{"formula": "yttrium orthotantalate", "sg": "I4₁/amd", "xc": "r²SCAN", "shear modulus [GPa]": 45, "Young's modulus [GPa]": 122, "experimental value": "YTaO4 (P2/c): Young's modulus = 182 GPa (film, nanoindentation)"}
{"formula": "Mg₅PtV₁₂O₃₆", "sg": "P-1", "xc": "DD-r²SCANH with spin-orbit coupling", "calculated band gap [eV]": 2.3}
{"formula": "LuFe₄P₂", "sg": "P4₂/mnm", "xc": "r²SCAN", "density [g/cm³]": 8.10, "energy above competing phases [meV/atom]": 35, "cohesive energy [eV/atom]": 4.88, "states at Fermi level [per eV per atom]": 0.53}
{"formula": "Sn4Se3S5", "sg": "R3m", "xc": "r²SCAN+rVV10", "density [g/cm³]": 4.93, "energy above competing phases [meV/atom]": 8, "cohesive energy [eV/atom]": 3.60}